- Pt$_6$ScZn [P4/mmm], Mg$_\text{Zn}$, substituted fraction x = 1/4: PET-MAD-S 1.6 (machine-learned potential) energy of substitution -0.95 eV
- AlNTi$_2$ MAX phase, Sb$_\text{Ti}$, substituted fraction x = 1/16: PET-OMAD-S (machine-learned potential) energy of substitution 4.45 eV
- Bi$_2$MgTe$_4$ [R$\bar{3}$m]: PET-OMat-S+D3(BJ) (machine-learned potential) lowest optical phonon frequency at Γ (imaginary shown as negative) 32.55 1/cm
- MnFe2Al [F-43m], neutral Mn vacancy, 32-atom cell: r2SCAN average outward displacement of the defect's nearest neighbors -0.183 Å, largest displacement magnitude among host-lattice atoms 0.360 Å
- L12 NbRh$_3$, (111)-oriented surface, 8.9 Å thick: r2SCAN+SOC γ$_{surf}$ 2.51 J m-2
- Sc6Al2CO [Fm-3m], Ga substituting for Al, 1 in 8: r2SCAN+D3(BJ)+SOC average DOS within approximately ±0.4 eV of the Fermi level 0.443 states/eV per atom
- ClCuO$_2$Sr$_2$ [R$\bar{3}$m], F$_\text{O}$, substituted fraction x = 1/8: N12 (remark: doubtful: it includes the strain energy of another functional's geometry) energy of substitution 0.61 eV
- BaZnIn4 [Cmcm], (110) surface, 9.0 Å film: LDA WF 2.95 eV
- ordered Sn$_{0.5}$Ge$_{0.5}$O$_2$ [C2/m], neutral Ge$_\text{i}$, relative to the pure elements, supercell of 36 atoms: r2SCAN+rVV10 (remark: doubtful: it includes the strain energy of another functional's geometry) E$_{form}$ -0.41 eV
- HK$_3$Te [Pm$\bar{3}$m]: r2SCAN a-axis lattice constant 5.338 Å; vs experiment: a = 5.359 Å (powder X-ray diffraction)
- Ba$_2$Mg$_4$SbSn$_3$ [P$\bar{4}$m2]: LDA (remark: doubtful) average DOS within approximately ±0.4 eV of the Fermi level 0.249 states/eV per atom
- YbBr2 [Pbcn], (010) surface, 8.1 Å film: PBEsol E$_{vac}$ − E$_{VBM}$ 3.46 eV
- Cs$_2$F$_4$Sr [I4/mmm], K$_\text{Cs}$, substituted fraction x = 1/10: MN12-SX calculated largest spacing between adjacent energy levels near the Fermi level 6.936 eV, calculated ε(lowest unoccupied) − ε(highest occupied) 6.936 eV
- Cu$_3$O$_6$Sr$_2$Y [P4/mmm], (101)-oriented surface, 7.1 Å thick: PBEsol WF 3.46 eV
- ordered In$_{0.5}$Ga$_{1.5}$NAs [R3m], (11$\bar{2}$0)-oriented surface, 9.1 Å thick: HSE12s+SOC calculated band gap 0.47 eV
- AgNaSe$_4$Y$_2$ [P2/m], Cd$_\text{Ag}$, substituted fraction x = 1/4: r2SCAN a-axis lattice constant 7.197 Å, cell length b 4.120 Å, c lattice constant 7.116 Å, avg. dopant–NN distance (6 neighbors) 2.944 Å, change in average atomic volume 0.476 %
- Co$_2$GeRuSi$_2$ [P4mm]: PET-OMat-S (machine-learned potential) bulk modulus K 176 GPa
- Ag$_3$CuSi$_2$Te$_8$Zn$_2$ [C2]: PBEsol formation enthalpy -0.11 eV/atom
- Cr$_2$O$_3$, (010)-cut slab, ~8 Å thick, outermost Cr replaced by Mn: MS-B86bl WF 4.13 eV
- ordered Hg$_{0.4}$Zn$_{0.6}$S$_{0.8}$Se$_{0.2}$ [I$\bar{4}$m2]: r2SCAN+D3(BJ)-ATM+SOC CBM effective mass 0.11 m₀
- K2Li2ThS4 [C2/m]: HSE06 a-axis lattice constant 14.96 Å, cell length b 4.144 Å, c lattice constant 7.558 Å
- MgCd3Zn2Se6 [Cm], S substituting for Se (site 4 of 6), 1 in 18: PBEsol energy of substitution -0.27 eV
- VMoN [P4/nmm], (100) surface, 5.8 Å film: PBEsol+DMFT max. long-lived d moment (PM state) 0.429 Bohr magnetons, instantaneous d-shell moment (maximum over sites) 1.838 Bohr magnetons, QP mass enhancement 1.325
- Hf$_2$S$_5$SeTi, Sb$_\text{Hf}$ (next to 6 S) in a sheet, doped with 25% antimony: r2SCAN (remark: doubtful) total spin magnetic moment of the cell 0.333 Bohr magnetons, highest spin moment of any atom 0.060 Bohr magnetons